First-principles data

ordered Zr$_{0.5}$Ti$_{0.5}$Li (Imma) by DFT-PBEsol → mean separation ⟨d⟩ between titanium and its 12 closest neighbors 3.009 Å
ordered In$_{0.5}$Al$_{0.5}$P (P3m1) by DFT-r2SCAN → theoretical max. energy gap near E$_F$ 1.805 eV, theoretical electronic gap between occupied and empty levels 1.805 eV; vs measured: In0.5Al0.5P (alloy, F-43m): smallest direct gap = 2.69 eV (film, 5 K)
Zr$_2$CN (R$\bar{3}$m) by DFT-PBE → a-axis length 3.284 Å, c 16.11 Å, ρ$_{calc}$ 6.902 g cm⁻³, average distance from each atom to its closest neighbor 2.319 Å, minimum nearest-neighbour distance 2.315 Å
WAsBr, As-site Te in a sheet, at an equibiaxial in-plane strain of +2%, 1 of every 12 replaced by DFT (LDA) (remark: doubtful: it includes the strain energy of another functional's geometry) → substitutional energy -0.16 eV